Calculated properties

At the PET-OMat-S (machine-learned potential) level, Cu₂Sc [I4/mmm, #139] (remark: without LO-TO splitting) shows a maximum zone-center phonon frequency (no LO-TO splitting) of 252 1/cm.

According to PET-OMAD-S (machine-learned potential), B₁₃Si₂ [R-3m, #166] (remark: without LO-TO splitting) has a maximum zone-center phonon frequency (no LO-TO splitting) of 1009 1/cm.

According to r2SCAN meta-GGA, GaInP₂ [P3m1, #156] (-4.5% biaxial strain in the (0001) plane) (remark: without LO-TO splitting) has a maximum zone-center phonon frequency (no LO-TO splitting) of 395 1/cm. In experiments on unstrained GaInP2 (alloy, F-43m), the highest zone-centre phonon is 372 cm⁻¹ (infrared transmission).

At the SevenNet-l3i5 (machine-learned potential) level, ZrFe₂PbO₆ [R3, #146] (remark: without LO-TO splitting) shows a maximum zone-center phonon frequency (no LO-TO splitting) of 628 1/cm.

At the MACE-MPA-0 (machine-learned potential) level, SrPbSc4O8 [Amm2] (remark: without LO-TO splitting) shows a maximum zone-center phonon frequency (no LO-TO splitting) of 600 1/cm.

At the MACE-MPA-0 (machine-learned potential) level, AlFeBi₂O₆ [P4/mmm, #123] (remark: without LO-TO splitting) shows a maximum zone-center phonon frequency (no LO-TO splitting) of 593 1/cm.

According to DFT (PBE), Zr₃Se [P6₃22, #182] (remark: without LO-TO splitting) has a maximum zone-center phonon frequency (no LO-TO splitting) of 302 1/cm.

According to DFT (PBE), tetragonal lead titanate [P4mm, #99] (-0.8% biaxial strain in the (001) plane) (remark: doubtful: it relaxed to a cell whose proportions differ from the given one's by over 8%; without LO-TO splitting) has a maximum zone-center phonon frequency (no LO-TO splitting) of 757 1/cm. Experiment gives unstrained PbTiO3 (tetragonal, P4mm) a highest zone-centre phonon of 794 cm⁻¹ (single crystal, A1(LO3) mode, Raman).

According to PET-MAD-S 1.6 (machine-learned potential), TlGaPAs [Pmm2] (+2% uniaxial strain along [001]) (remark: without LO-TO splitting) has a maximum zone-center phonon frequency (no LO-TO splitting) of 306 1/cm.

According to PET-OMat-S (machine-learned potential), AlVC2 [P3m1] (remark: without LO-TO splitting) has a maximum zone-center phonon frequency (no LO-TO splitting) of 692 1/cm.

At the SevenNet-0 (machine-learned potential) level, AlGaNSb [Pmm2, #25] (remark: doubtful: it relaxed to a cell whose proportions differ from the given one's by over 8%; without LO-TO splitting) shows a maximum zone-center phonon frequency (no LO-TO splitting) of 621 1/cm.

According to DFT (PBE), CaSr [P4/mmm, #123] (remark: without LO-TO splitting) has a maximum zone-center phonon frequency (no LO-TO splitting) of 138 1/cm.

According to rev-vdW-DF2, Nb₂SeTe₃ [P3m1, #156] (remark: without LO-TO splitting) has a maximum zone-center phonon frequency (no LO-TO splitting) of 258 1/cm.

At the PET-OMAD-S (machine-learned potential) level, Ge3Si3N8 [P-6] (-2% biaxial strain in the (0001) plane) (remark: without LO-TO splitting) shows a maximum zone-center phonon frequency (no LO-TO splitting) of 1013 1/cm.

According to PET-OMat-S (machine-learned potential), SnAlNiMn [F-43m, #216] (remark: without LO-TO splitting) has a maximum zone-center phonon frequency (no LO-TO splitting) of 249 1/cm.

According to MACE-MPA-0 (machine-learned potential), Ga6AlSb7 [Imm2] (remark: without LO-TO splitting) has a maximum zone-center phonon frequency (no LO-TO splitting) of 284 1/cm.

At the GFN1-xTB (tight binding) level, GeSi₅ [P3m1, #156] (at 2 GPa) (remark: without LO-TO splitting) shows a maximum zone-center phonon frequency (no LO-TO splitting) of 460 1/cm.

According to DFT (PBEsol), Pb2TiSnO6 [P4/mmm] (remark: without LO-TO splitting) has a maximum zone-center phonon frequency (no LO-TO splitting) of 741 1/cm.

According to DFT (PBEsol), tetragonal hafnium oxide (-3% biaxial strain in the (001) plane, other dimensions held) (remark: without LO-TO splitting) has a maximum zone-center phonon frequency (no LO-TO splitting) of 738 1/cm. As measured, unstrained HfO2 (P21/c) has a highest zone-centre phonon of 773 cm⁻¹ (Raman scattering).

According to SevenNet-l3i5 (machine-learned potential), Ge₃SSeTe [P3m1, #156] (remark: doubtful: it relaxed to a cell whose proportions differ from the given one's by over 8%; without LO-TO splitting) has a maximum zone-center phonon frequency (no LO-TO splitting) of 240 1/cm.

At the EAM (force field) level, FeCo2Pd [C2/m] (remark: without LO-TO splitting) shows a maximum zone-center phonon frequency (no LO-TO splitting) of 309 1/cm.

According to r²SCAN+rVV10, tellurium-I (-4.5% uniaxial strain along [1-100]) (remark: without LO-TO splitting) has a maximum zone-center phonon frequency (no LO-TO splitting) of 136 1/cm. In experiments on unstrained Te (crystalline tellurium, P3121), the highest zone-centre phonon is 142 cm⁻¹ (Raman scattering).

At the PBE+D3(BJ) level, Sn₃ZnO₄ [I4mm, #107] (-2% uniaxial strain along [001]) (remark: without LO-TO splitting) shows a maximum zone-center phonon frequency (no LO-TO splitting) of 548 1/cm.

According to PET-MAD-S 1.6 (machine-learned potential), CuAsN₂ [I-42d, #122] (remark: without LO-TO splitting) has a maximum zone-center phonon frequency (no LO-TO splitting) of 746 1/cm.